Simulation summary

Q: What does r²SCAN+rVV10 give for PbCdSe2 (space group P63mc)?
A: The V/N is 29.3 A^3/atom.

Task: estimate the r²SCAN+rVV10 result for SrHgSi (space group P63/mmc).
Answer: calculated VBM–CBM gap 0.00 eV

Q: What does DFT-r2SCAN give for Na4CoO4F (space group C2/m)?
A: The crystallographic density Dx is 2.97 g/cc, the formation energy ΔEcp relative to the most competing phases is 52 meV/atom and the cohesive energy of the solid is 3.80 eV per atom.

Q: What does DFT-HSE06 give for Li5Ba3N (space group P63/mcm)?
A: The calculated VBM–CBM gap is 0.00 eV.

Q: What does r²SCAN+U give for Rb2NiO3 (space group C2/m)?
A: The heat of formation is -1.17 eV per atom.

Q: What does DFT-r2SCAN give for Ba3Fe2O6 (space group Imm2)?
A: The crystallographic density Dx is 6.01 g/cc, the formation energy ΔEcp relative to the most competing phases is 45 meV/atom and the cohesive energy of the solid is 5.34 eV per atom.

Q: What does r²SCANh give for Ra2LaBiO6 (space group R-3)?
A: The heat of formation is -2.54 eV per atom.

Task: estimate the DFT-r2SCAN result for Heusler Rh2CuSn.
Answer: V/N 14.6 A^3/atom
Experiment gives it a volume of 14.51 Å³/atom (diffraction).

Task: estimate the DFT-PBE result for B32 LiGa.
Answer: V/N 15.3 A^3/atom
Experimentally, LiGa (Fd-3m) has a volume of 14.54 Å³/atom (diffraction).

Task: estimate the DFT-r2SCAN result for SrPtP (space group P63/mmc).
Answer: heat of formation -1.24 eV per atom

Q: What does DFT-r2SCAN give for RbCrF3 (space group Pm-3m)?
A: The highest magnetic moment on any atom is 3.28 μ_B, the μ0M is 0.64 T, the Fermi-level spin polarization magnitude is 100 % and the energy gain of the FM state over the most stable alternative spin configuration is 70 meV per magnetic atom.

Task: estimate the r²SCAN+rVV10 result for Rb3Fe3Cl13 (space group P2) (remark: the magnetic order is undecided).
Answer: net magnetic moment μ 0.21 Bohr magnetons per atom